* Ti₅Ge₃ (#193), r2SCAN-optimized structure: RPA (remark: from hcp Ti) formation energy from the elements -0.72 eV/atom [expt.: formation enthalpy = -558.4 kJ/mol, or -0.7234 eV/atom (powder, 298 K, Knudsen effusion mass spectrometry)]
* pyrite-type PtSb2 (Pa-3): HSE06+D3 formation energy from the elements -0.65 eV/atom [expt.: formation enthalpy = -161 kJ/mol (at 298 K, by direct synthesis calorimetry)]
* orthorhombic PdS₂ (#61): rev-vdW-DF2 formation energy from the elements -0.32 eV/atom [expt.: formation enthalpy = -81 kJ/mol (298 K, thermochemical tables)]
* CdCl2-type CoCl2 (R-3m): r2SCAN+D4 formation energy from the elements -1.06 eV/atom [expt.: formation enthalpy = -313 kJ/mol, or -1.08 eV/atom (298 K, assessed thermochemical data)]
* Sc2Al (P63/mmc): HSEsol formation energy from the elements -0.39 eV/atom
* B1 NaF: vdW-DF2 formation energy from the elements -3.03 eV/atom [expt.: formation enthalpy = -576.5 kJ/mol (rocksalt, 298 K)]
* Na₃Li(SO₄)₂·6H₂O (#161): r2SCAN+D4 formation energy from the elements -1.48 eV/atom
* Mg2GeSe4 (Pnma): DFT-HSE06 formation energy from the elements -0.96 eV/atom
* wolframite TaInO₄: revPBE formation energy from the elements -2.18 eV/atom
* Tl6SI4 (P4/mnc): r2SCAN-L formation energy from the elements -0.70 eV/atom [expt.: formation enthalpy = -595 kJ/mol (at 298 K, by electromotive force measurements)]
* langasite-type TaGa₃Sr₃Si₂O₁₄: RPBE formation energy from the elements -2.51 eV/atom
* AlB2-type ThSi₂: r2SCAN, corrected for spin-orbit coupling formation energy from the elements -0.63 eV/atom [expt.: formation enthalpy = -174.1 kJ/mol (hexagonal, 298 K)]
* epsilon-FeSi (#198): vdW-DF3-opt2 formation energy from the elements -0.53 eV/atom [expt.: formation enthalpy = -19.2 kcal/mol (FeSi type)]
* CaZn2N2 (P-3m1): revTPSS formation energy from the elements -0.40 eV/atom
* MoOCl₂ (#12): DFT-r2SCAN formation energy from the elements -1.52 eV/atom [expt.: formation enthalpy = -126 kcal/mol (298 K)]
* WCl4 (C2/m): BEEF-vdW, with its ensemble's spread formation energy from the elements -0.95 eV/atom [expt.: formation enthalpy = -443.1 kJ/mol (298 K)]